Compound & Space group & Case & Method & Remark & Phonon-limited basal-plane resistivity at 300 K [μΩ-cm] & Phonon resistivity ρph parallel to c at T = 300 K [μΩ-cm] & EPC constant λ & Electronic mean free path at T = 300 K [nm] & expt. \\
\hline
α-Ta2C & P-3m1 & - & DFT-PBEsol & - & 15.96 & 12.96 & 0.180 & 17.78 & resistivity = 49 μΩ cm (293 K) \\
tetragonal ZrH₂ & - & at a pressure of 4 GPa & DFT (r2SCAN) & - & 12.98 & 12.78 & 0.200 & 16.28 & - \\
RbO₂ & I4/mmm, No. 139 & - & DFT-PBEsol & doubtful & 147.1 & 36.12 & 0.261 & 2.320 & - \\
VAs & P6₃/mmc, No. 194 & - & DFT (r2SCAN) & - & 45.26 & 29.93 & 0.258 & 4.642 & VAs (Pnma): resistivity = 473 μΩ cm (powder, 300 K, four-lead) \\